Computed values

Sr$_{3}$Fe$_{2}$VO$_{9}$ (P-3m1) by r2SCAN+U → max. atomic-sphere spin moment m$_{s}$ 3.70 μB
SrMn$_{2}$As$_{2}$ (I4/mmm) by r2SCAN meta-GGA → max. atomic-sphere spin moment m$_{s}$ 3.88 μB; vs measured: SrMn2As2 (trigonal CaAl2Si2-type, P-3m1): ordered moment = 3.6 μB (for Mn, neutron diffraction)
Co3GaAl2 (P4/mmm) by r2SCAN meta-GGA → max. atomic-sphere spin moment m$_{s}$ 0.70 μB
MnTeO$_{4}$ (Cmmm) by r2SCAN+U → max. atomic-sphere spin moment m$_{s}$ 4.08 μB
Mg$_{2}$Co$_{3}$Ga$_{4}$ (Fmmm) by r2SCAN meta-GGA → max. atomic-sphere spin moment m$_{s}$ 1.67 μB
Ca2CuIrO6 (P-1) by r2SCAN+U → max. atomic-sphere spin moment m$_{s}$ 1.07 μB
FeHf$_{4}$S$_{8}$ (C2/m) by r2SCAN meta-GGA → max. atomic-sphere spin moment m$_{s}$ 2.99 μB
MnPd5In2 (Fmmm) by r2SCAN meta-GGA → max. atomic-sphere spin moment m$_{s}$ 4.29 μB